Experimentally, Fe3O7P (R3m) has an ordered moment of 4.3 μB (rhombohedral, non-centrosymmetric, powder, for Fe). grattarolaite (Fe₃O₇P) was studied in r2SCAN+U, where its largest atomic moment equals 3.85 μB, its magnetisation equals 0.00 T and its lead of parallel spins over the best other order equals -171 meV per magnetic atom. Within r2SCAN, the AlFe₅Si₄ (105) surface (P4/mmm) (NM calculation) is found to have a surface energy of 2.32 J/m². aragonite-type BLaO₃ was studied in r2SCAN's bands fitted to HSE06's (with spin-orbit coupling), where its band gap of the bands used, in HSE06 with spin-orbit coupling equals 6.67 eV. Within r2SCAN+rVV10, the BiCl₆Cs₂Na (110) surface (Fm3̄m) is found to have a surface energy of 0.28 J/m². Ag₄HfTe₄ (I4̄2m) was studied in r2SCAN+rVV10, where its formation energy equals -0.26 eV per atom. Within Boltzmann equation in r2SCAN+rVV10, Ca₄Se₃Te (R3m) is found to have a share of the lattice thermal conductivity that is tunnelling between modes at 300 K by the Boltzmann equation in r2SCAN of 4.00 %, a ratio of the best direction's lattice thermal conductivity to the worst's at 300 K by the Boltzmann equation in r2SCAN of 2.33, a lattice thermal conductivity in r2SCAN with dispersion forces at 300 K in the worst direction of 1.26 W/(m K), a mean width of the phonons, as a share of their frequency, at 300 K by the Boltzmann equation in r2SCAN of 2.02 % and a mean lattice thermal conductivity at 300 K by the Boltzmann equation in r2SCAN of 2.39 W/(m K). Cd₄Te₅Zn (R3m) was studied in Boltzmann equation in r2SCAN+rVV10, where its share of the lattice thermal conductivity that is tunnelling between modes at 300 K by the Boltzmann equation in r2SCAN equals 3.31 %, its ratio of the best direction's lattice thermal conductivity to the worst's at 300 K by the Boltzmann equation in r2SCAN equals 1.06, its lattice thermal conductivity in its worst direction at 300 K by the Boltzmann equation in r2SCAN equals 3.57 W/(m K), its mean width of the phonons, as a share of their frequency, at 300 K by the Boltzmann equation in r2SCAN equals 2.31 % and its mean lattice thermal conductivity at 300 K by the Boltzmann equation in r2SCAN equals 3.72 W/(m K). the AgHgSbSe₂ (111̄) surface (P2₁/m) was studied in r2SCAN+rVV10 (remark: perhaps lowered by a distortion), where its surface energy equals 0.30 J/m². Within r2SCAN, Hf4NiP (I422) is found to have a bulk modulus of 148 GPa. Within r2SCAN, Ho5PS4 (I4/m) is found to have a density of 7.83 g/cm³, an energy above competing phases of 0 meV/atom and a states at Fermi level of 0.40 per eV per atom. AsCuO₄ (C2/c) was studied in r2SCAN, where its electronic permittivity by r2SCAN equals 5.04. Within r2SCAN, LiO₂Tb (Pnma) (remark: 4f moments left out) is found to have a magnetic moment of 0.00 μB per atom. Within r2SCAN, the AgBa₆Pt (101̄0) surface (P3̄1c) is found to have a surface energy of 0.34 J/m². Ag₃Bi₄O₁₂ (Im3̄) was studied in r2SCAN+rVV10, where its density equals 8.16 g/cm³, its energy above competing phases equals 43 meV/atom, its cohesive energy equals 3.60 eV/atom and its states at Fermi level equals 0.25 per eV per atom. CuGa₃P₂Se₂ (P4̄m2) was studied in a model fitted to full electron-phonon transport (PBEsol, on bands fitted to HSE06's, with spin-orbit coupling) (remark: not converged), where its best power factor with electrons, as a mean over directions, by a model fitted to full matrix elements equals 16 μW/(cm K²). In experiments on In2Se3 (R-3m), the volume is 27.85 Å³/atom (diffraction). Within HSE06+D3, In₂Se₃ (P3̄m1) is found to have a volume of 24.7 Å³ per atom.